Calculated properties

- La4InSbSe2 (P2/m): DFT-r2SCAN density of states within about 0.2 eV of the Fermi energy 0.382 states/eV per atom, G_Hill 28.96 GPa, Hill-averaged Young's modulus 74.21 GPa, ν_H 0.281, aggregate compressional wave velocity V_P 3.934 km/s, isotropic aggregate V_S 2.170 km/s
- CTe2 (Pbcn), +0.8% biaxial strain in the (001) plane: r²SCAN+D3(BJ) hole conductivity effective mass (directional harmonic mean) 0.492 m_0, strain-induced change in total energy 0.189 meV atom⁻¹, average in-plane stress (tensile positive) 0.104 GPa
- HgZn6Te7 (R3m): MACE-MPA-0 (machine-learned potential) E_form -0.44 eV atom⁻¹
- Ba4Pt2AuZn (P-6m2): DFT-HSE06 (remark: doubtful: the average over energy may be far from the value at the Fermi level itself, and can even change the other way) density of states within about 0.2 eV of the Fermi energy 0.591 states/eV per atom
- ordered La2PtPdAs1.5P0.5 (C2), +2% biaxial strain in the (001) plane: DFT-r2SCAN (remark: doubtful) strain-induced change in total energy 12.86 meV atom⁻¹
- V7Sn (I4/mmm): DFT-r2SCAN single-crystal elastic constant C33 273.1 GPa, single-crystal elastic constant C44 50.11 GPa, ν_H 0.349, aggregate compressional wave velocity V_P 6.169 km/s, isotropic aggregate V_S 2.974 km/s, Debye temperature from elastic constants 410.9 K
- Mn6ZnSnN2 (P4/mmm): MACE-MPA-0 (machine-learned potential) lowest zone-center optical phonon frequency (negative if imaginary) 85.26 cm-1
- GdMnRuGe2 (I-4m2): DFT-PBEsol average volume per atom 17.0 A^3/atom
- AgAlSiTe2Se2 (C2), C2 order with 33% unlike pairs: DFT-PBEsol E_form -0.31 eV atom⁻¹
- ruthenium(VIII) oxide (C2/c), -3% biaxial strain in the (100) plane, other dimensions held: GW (G0W0@r²SCAN) calculated direct band gap 4.657 eV
- SrAg4 (I4/mmm), +1.6% biaxial strain in the (100) plane, other dimensions held: PET-MAD-S 1.6 (machine-learned potential) strain-induced change in total energy 4.692 meV atom⁻¹, average in-plane stress (tensile positive) 1.939 GPa
- CoGaGe (P4/nmm): DFT-PBEsol single-crystal elastic constant C13 84.93 GPa, single-crystal elastic constant C33 312.3 GPa, single-crystal elastic constant C44 76.46 GPa, largest atomic spin magnetic moment 0.500 Bohr magnetons, MCA energy (positive for easy-axis anisotropy) 0.020 meV atom⁻¹, magneto-crystalline anisotropy energy (MAE) per volume (positive values favour an easy axis) 0.224 MJ/m³
- barium vanadium sulfide (Pm-3m), at 6 GPa: mBEEF (remark: doubtful) average volume per atom 20.3 A^3/atom; vs experimental value: BaVS3 (P63/mmc) at ambient pressure: volume 21.97 Å³/atom (diffraction)
- Co2PdSe4 (P-1), P-1 order: DFT-PBEsol density of states within about 0.4 eV of the Fermi energy 0.655 states/eV per atom, energy relative to the C2/m ordering 14.56 meV atom⁻¹
- Ta6Pt7 (R-3m): EAM (force field) bulk elastic modulus 190 GPa
- strontium thioaluminate (I422): DFT (LDA) (remark: doubtful: it includes the strain energy of another functional's geometry) E_form -1.56 eV atom⁻¹
- ReIr8 (I4/mmm): DFT-HSE06 calculated band-gap energy 0.00 eV
- Ge2BiSbTe5 (P1): DFT-HSE06 calculated band-gap energy 0.27 eV
- calcium pyrosulfate (P-1): DFT-PBEsol volumetric mass density 2.131 g cm⁻³, mean NN distance 1.555 angstrom, a-axis lattice constant 5.327 angstrom, lattice parameter b 7.388 angstrom, c 9.045 angstrom, mean bond length between the Ca site and its 6 nearest neighbours 2.315 angstrom
- Cs4IrS4 (C2/m): optB88-vdW (remark: not the ground state) largest atomic spin magnetic moment 1.369 Bohr magnetons
- ZrSnS2Se2 (P3m1), +2.4% biaxial strain in the (0001) plane: r²SCAN+D3(BJ) a-axis lattice constant 3.824 angstrom, c 11.90 angstrom, volumetric mass density 4.760 g cm⁻³, mean NN distance 2.638 angstrom, minimum distance from S to its nearest neighbors 2.584 angstrom, longest S–neighbour distance in the first coordination sphere 2.622 angstrom
- TeAsBr (P3m1): vdW-DF-cx average volume per atom 28.1 A^3/atom
- ordered Sn0.4Ge0.6S0.2Te0.8 (C2/m): rMS-RPBEl (remark: doubtful: the gap is so narrow that the bands may be crossed or inverted) calculated direct band gap 0.131 eV
- indium bismuthide (P21/m): DFT-PBEsol average volume per atom 29.2 A^3/atom; vs experimental value: InBi (P4/nmm): volume 29.88 Å³/atom (diffraction)